Computed values

compound, symmetry, system, functional, result, lab value
B1 lithium chloride, -, ε_biax = +4.5% in the (110) plane, DFT-LDA, "lowest optical-branch frequency at the BZ center (negative for an imaginary mode) 122.2 cm⁻¹; average high-frequency dielectric constant 3.094; n_avg (long-wavelength limit, mean over directions) 1.759", "unstrained LiCl (Fm-3m): electronic permittivity = 2.79 (low temperature), refractive index = 1.662 (at 589.3 nm, immersion method)"
HfSiC2, P63mc, -, PET-OMAD-S (machine-learned potential), lowest optical-branch frequency at the BZ center (negative for an imaginary mode) 46.01 cm⁻¹, -
BiAsSeTe2, R3m, cell parameters taken from BiSbSeTe2, PET-OMat-S+D3(BJ) (machine-learned potential), lowest optical-branch frequency at the BZ center (negative for an imaginary mode) 29.61 cm⁻¹, -
germanium phosphide (GeP), -, "2D sheet, biaxial in-plane strain ε = +0.75%", DFT-LDA, lowest optical-branch frequency at the BZ center (negative for an imaginary mode) 64.01 cm⁻¹, -
Lu3ScS4, Pm-3m, -, DFT (PBE), lowest optical-branch frequency at the BZ center (negative for an imaginary mode) 66.93 cm⁻¹, -
AgAl, Pmmn, ε_biax = +2.4% in the (010) plane, DFT (PBE), lowest optical-branch frequency at the BZ center (negative for an imaginary mode) 93.12 cm⁻¹, -
PbCd2SeTe2, Cm, -, SevenNet-0 (machine-learned potential), lowest optical-branch frequency at the BZ center (negative for an imaginary mode) 14.74 cm⁻¹, -
ordered PtNiGe0.5Si1.5, P4mm, -, DFT (PBE), lowest optical-branch frequency at the BZ center (negative for an imaginary mode) 76.45 cm⁻¹, -
barium orthotitanate (Ba2TiO4), I4/mmm, -, DFT (PBE), lowest optical-branch frequency at the BZ center (negative for an imaginary mode) -168.5 cm⁻¹; average high-frequency dielectric constant 5.188, -
ordered AlAs0.5Sb0.5, R3m, ε_biax = +1.6% in the (10-10) plane, DFT-LDA, lowest optical-branch frequency at the BZ center (negative for an imaginary mode) 62.19 cm⁻¹, -
PtPdCo2Si4, Pm, -, MACE-MPA-0 (machine-learned potential), lowest optical-branch frequency at the BZ center (negative for an imaginary mode) 83.78 cm⁻¹, -
rutile stannic oxide, P4_2/mnm, -1% uniaxial deformation along [001], SevenNet-l3i5+D3(BJ) (machine-learned potential), lowest optical-branch frequency at the BZ center (negative for an imaginary mode) 96.67 cm⁻¹, -
ordered Zn0.5Hg0.5Se0.5Te0.5, P3m1, cell parameters taken from CdHgSeTe, DFT (PBE), lowest optical-branch frequency at the BZ center (negative for an imaginary mode) 31.81 cm⁻¹, -
In2AlSb3, I-4m2, -, PBE+D3(BJ), lowest optical-branch frequency at the BZ center (negative for an imaginary mode) 37.33 cm⁻¹, -
ordered Si0.5Ge0.5, Cm, "+1.6% (010) biaxial strain, out-of-plane dimension fixed", Tersoff (force field), lowest optical-branch frequency at the BZ center (negative for an imaginary mode) 142.9 cm⁻¹, -
titania (TiO2), P3_221, "+2.4% (11-20) biaxial strain, out-of-plane dimension fixed", DFT (PBEsol), "lowest optical-branch frequency at the BZ center (negative for an imaginary mode) 90.72 cm⁻¹; average high-frequency dielectric constant 3.691; n_avg (long-wavelength limit, mean over directions) 1.921", "unstrained TiO2 (phase not stated): refractive index = 2.584 (single crystal); unstrained TiO2 (rutile, P42/mnm): electronic permittivity = 7.37 (weighted mean over directions)"